Compound, Space group, Case, Theory, Remark, Result, experiment
HfNi2, Fd-3m, on the lattice of HfZn2, AM05, -, net magnetic moment μ 0.00 Bohr magnetons per atom, -
SbAs₇, "Pm, #6", +1.5% biaxial strain parallel to (100), PBE+D3(BJ), doubtful, electronic density of states near the Fermi level (within about 0.2 eV) 0.102 states/eV per atom, -
SiC, "P6̄m2, #187", -2% uniaxial deformation along [11̄00], rev-vdW-DF2, -, V/N 13.6 Å^3/atom, "unstrained SiC (24-layer polytype, R3m): volume 10.37 Å³/atom (diffraction)"
VTaO4, Cmc21, at 10 GPa, LDA+U, -, net magnetic moment μ 0.33 Bohr magnetons per atom, -
InGaAl₂P₄, "Pm, #6", -1.5% uniaxial deformation along [010], GFN1-xTB (tight binding), -, V/N 22.6 Å^3/atom, -
GaSBr, "Pmmn, #59", "uniaxial ε_[010] = -3.6%, ε_⊥ = 0", HSE06@PBE, -, calculated bandgap energy 2.08 eV, -
SnGeO2, Cmc21, at 4 GPa, rev-vdW-DF2, -, V/N 14.9 Å^3/atom, -
ordered Sn₀.₂₅Si₀.₇₅, "R3m, #160", +1.5% uniaxial deformation along [112̄0], PET-OMAD-S (machine-learned potential), -, V/N 23.4 Å^3/atom, -
Cd4AgGaO6, P2/m, -, PBE, -, calculated bandgap energy 0.00 eV, -
tetrataenite (NiFe), -, -, MACE-MPA-0 (machine-learned potential), -, V/N 11.4 Å^3/atom, volume 11.49 Å³/atom (diffraction)
NaAsF₆, "Fm3̄m, #225", -, PBE, -, calculated bandgap energy 5.11 eV, -
YScGa₄N₆, "Cm, #8", -0.8% biaxial strain parallel to (100), PBEsol, -, "energy relative to the unstrained structure 1.185 meV atom⁻¹; average in-plane normal stress (+ tensile, − compressive) -1.779 GPa", -
SnGeSTe, "R3m, #160", shear strain of +3.38% between the [11̄00] and [0001] directions, HSE06@PBE, -, calculated bandgap energy 0.46 eV, -
Ni3RhAl4, Im-3m, -, PET-OMat-S (machine-learned potential), -, V/N 12.5 Å^3/atom, -
TlAg₃Se₂, "C2/m, #12", -2.4% biaxial strain parallel to (001), HSE06@PBE, -, calculated bandgap energy 0.92 eV, -
insoluble anhydrite (CaSO₄), -, +0.8% uniaxial deformation along [100], MACE-MPA-0 (machine-learned potential), -, V/N 13.3 Å^3/atom, unstrained CaSO4 (Cmcm): volume 12.73 Å³/atom (diffraction)